DFT results

At the PET-MAD-S 1.6 (machine-learned potential) level, Pb7Se5Te2 (space group R-3m) shows a formation energy of -0.63 eV/atom.

According to r2SCAN, Fe2CoIr6 intermetallic (space group P-31m) (+3% biaxial strain in the (0001) plane) has a density of states within about 0.2 eV of the Fermi level of 0.816 states/eV per atom, a spin polarisation near the Fermi level of 0.05 %, a largest spin moment on one atom of 3.206 μB, an energy relative to the unstrained cell of 45.30 meV/atom and a mean in-plane stress, positive in tension of 16.53 GPa.

According to HSE06@PBE, GaAl2P3 (gallium aluminum phosphide) (space group P3m1) (+2% uniaxial strain along [0001]) has a calculated smallest direct gap of 2.979 eV.

According to PET-OMat-S (machine-learned potential), TiCoGe (titanium cobalt germanide) (space group P-62m) (+3.6% biaxial strain in the (0001) plane) has an energy relative to the unstrained cell of 17.87 meV/atom and a mean in-plane stress, positive in tension of 4.939 GPa.

According to AM05, Mg4IrCu (space group I422) has a volume of 17.9 Å³/atom.

According to PBEsol, Na2LiAg2AuC6 (space group C2) has a hole mass (harmonic mean over directions) of 2.076 m_e, a shear modulus (Hill average) of 16.01 GPa, a Young's modulus (Hill average) of 41.54 GPa, a highest zone-centre vibration of the computed cell of 1981 cm⁻¹, an energy of mixing from Na2LiAg3C6 and Na2LiAu3C6 in the R32 structure of -1.318 meV/atom and a Poisson's ratio (Hill average) of 0.298.

According to AM05, SrMnGe (strontium manganese germanide) (space group P4/nmm) (+2% uniaxial strain along [001]) has a density of states within about 0.2 eV of the Fermi level of 0.644 states/eV per atom, a spin polarisation near the Fermi level of -33.90 % and a largest spin moment on one atom of 2.254 μB. In experiments on unstrained SrMnGe (P4/nmm), the ordered moment is 3.29 μB (for Mn, at a low temperature, by neutron diffraction).

At the rigid-ion Morse (force field) level, B1 magnesium monoxide (+1.5% shear strain between [001] and [110]) shows an energy relative to the unstrained cell of 0.703 meV/atom and a shear stress of 1.577 GPa.

At the r2SCAN level, Nb6PdGa intermetallic (space group Pm-3) shows a volume of 17.2 Å³/atom.

At the r2SCAN level, NaTbO2 (sodium terbium oxide) (space group I41/amd) (+1% biaxial strain in the (001) plane) shows a volume of 13.9 Å³/atom.

At the PBEsol level, TmBi2O4Br (space group P4/mmm) (+1.5% biaxial strain in the (001) plane, other dimensions held) shows a density of states within about 0.2 eV of the Fermi level of 0.827 states/eV per atom, a spin polarisation near the Fermi level of -100 %, a largest spin moment on one atom of 1.791 μB, an energy relative to the unstrained cell of 5.633 meV/atom and a mean in-plane stress, positive in tension of 3.653 GPa.

At the PBEsol level, Ba3Ti2S6 (barium titanium sulfide) (space group I4/mmm) shows a net magnetic moment of 0.03 μB/atom.